Simulation summary

r2SCAN predicts that gamma-Si3N4 (remark: without LO-TO splitting) has a maximum zone-center phonon frequency (no LO-TO splitting) of 983 1/cm. When Si3N4 (beta, P63/m) is measured, the highest zone-centre phonon is 1045 cm⁻¹ (ceramic, 300 K, micro-Raman).

PBEsol gives zircon-type VLaO4 a Hill shear modulus of 34.83 GPa, an E_Hill of 95.01 GPa, a C11 of 199.1 GPa, a C12 of 38.46 GPa and a C13 of 78.01 GPa.

MACE-MPA-0 (machine-learned potential) gives RbBaSrO6I [R3] a Hill shear modulus of 19.69 GPa, an E_Hill of 51.61 GPa, a C11 of 69.16 GPa, a C12 of 18.97 GPa, a C13 of 37.87 GPa and a C33 of 97.56 GPa.

PBEsol gives IrGa2 [Fm-3m] a bulk modulus K of 152 GPa.

PBEsol gives In3BN2P2 [P-4m2] an atomic volume of 17 Å3/atom.

PET-OMat-S (machine-learned potential) predicts that Sc4P3N [Pm-3m] has a bulk modulus K of 111 GPa.

MS-B86bl predicts that SnNiAg [P4/nmm] has a D(E) averaged from about 0.2 eV below to about 0.2 eV above E_F of 0.584 states/eV per atom.

PBEsol predicts that PbSe2 [I4/mcm] (+1.5% (001) biaxial strain) has an atomic volume of 27 Å3/atom.

r2SCAN predicts that CdPt2 [P-3m1] has a ρ_ab (phonon-limited, 300 K) of 5.282 μΩ cm, a phonon-limited resistivity along the c axis at 300 K of 12.54 μΩ cm, an electron-phonon coupling parameter of 0.226 and an electron mean free path λ (300 K) of 15.93 nm.

PBEsol gives chalcopyrite BeSiAs2 a bulk modulus K of 82 GPa.

r2SCAN gives Zn4As2IBr [I-4] a ρ_calc of 4.907 g/cc, a mean distance to the closest neighbouring atom of 2.478 angstrom, a cell parameter a of 5.930 angstrom, a unit-cell parameter c of 11.90 angstrom, an average distance d_avg from Br to the 4 nearest atoms of 2.782 angstrom and an average distance d_avg from I to the 4 nearest atoms of 2.843 angstrom.

LDA predicts that ScZr3N4 [Pm-3m] has a D(E) averaged from about 0.2 eV below to about 0.2 eV above E_F of 0.293 states/eV per atom.

PBEsol gives Li2NaSeCl [I4mm] a static dielectric constant κ of 7.

PBEsol gives LaLuC2 [R-3m] (same cell size and shape as LuLaO2) a ρλ along the c-axis of 7.262 10⁻¹⁶ Ω m².

PBEsol gives CsRb3Pb4Br12 [Pm] a bulk modulus K of 16 GPa.

PET-MAD-S 1.6 (machine-learned potential) predicts that AlYCO [P6_3mc] has a C44 of 110.3 GPa, a ν_VRH of 0.230, a longitudinal sound speed in the polycrystalline material of 8.113 km/s, a transverse sound velocity v_t of the polycrystalline aggregate of 4.803 km/s and a Debye temperature (elastic) of 666.0 K.

optB86b-vdW gives NiRaBr6 [R-3m] a formation energy per atom of -1.2 eV per atom.

r2SCAN+D4 predicts that As4Te3 [R-3m] (at 1.5 GPa) has an atomic volume of 25 Å3/atom.

N12 predicts that CdSc2S4 [P-42m] has an electron effective mass of 0.45 m0.

HSE06 gives ZnCoSr2O2Se2 [P3m1] (uniaxial strain ∥ [11-20]: -0.5%) (remark: not the ground state) a magnetization M of 0.4 Bohr magnetons per atom.

HSE12 gives delta′-NbN (uniaxial strain ∥ [0001]: +1.6%) an atomic volume of 11 Å3/atom. As measured, unstrained NbN (P63/mmc) has a volume of 10.55 Å³/atom (diffraction).

WC gives BeLiP [R-3m] a computed E_g (direct) of 2.213 eV.

PET-OMat-S (machine-learned potential) predicts that InNiO2 [C2/m] (remark: doubtful: it relaxed to a cell whose proportions differ from the given one's by over 8%) has a highest phonon frequency at q = 0 for the cell used in the calculation of 571.0 1/cm.

r2SCAN+SOC predicts that Mg2AuRh [Fm-3m] (on the lattice of Mg2AuAg) has a D(E) averaged from about 0.2 eV below to about 0.2 eV above E_F of 0.504 states/eV per atom and a mean Fermi speed of 5.783 10⁵ m/s.

optPBE-vdW gives In2AgPSe2 [I-4m2] (+1% (001) biaxial strain) a lowest optical phonon frequency at Γ (imaginary shown as negative) of 26.43 1/cm.

optB86b-vdW predicts that V2MgO6 [C2/m] (-0.8% (001) biaxial strain) (remark: doubtful: this method may have relaxed the cell to another structure than the given one) has a computed E_gap of 2.6 eV.

GFN1-xTB (tight binding) gives SbB3P2As2 [P3m1] (same cell size and shape as AlB3P2As2) a lowest optical phonon frequency at Γ (imaginary shown as negative) of -80.09 1/cm.

MACE-MPA-0 (machine-learned potential) predicts that BaNbP2O8 [C2/m] has a formation energy per atom of -2.7 eV per atom.

SG4 gives WPt3 [I4/mmm] (at 5 GPa) a D(E) averaged from about 0.2 eV below to about 0.2 eV above E_F of 0.680 states/eV per atom and a mean Fermi speed of 4.262 10⁵ m/s.

PBEsol predicts that ZnY2Ge3 [P-6m2] has a D(E) averaged from about 0.2 eV below to about 0.2 eV above E_F of 0.264 states/eV per atom, a Hill shear modulus of 48.39 GPa, an E_Hill of 121.2 GPa, an isotropically averaged Drude plasma energy of 3.746 eV, an intraband plasma energy for polarisation parallel to the basal plane of 4.150 eV and a Drude plasma energy ħω_p along the c axis of 2.765 eV.

rVV10 predicts that Sn2PtSe6 [R-3] has a lowest optical phonon frequency at Γ (imaginary shown as negative) of 56.16 1/cm.

PET-OMat-S (machine-learned potential) predicts that TiTlAu3S4 [P-43m] has an atomic volume of 26 Å3/atom.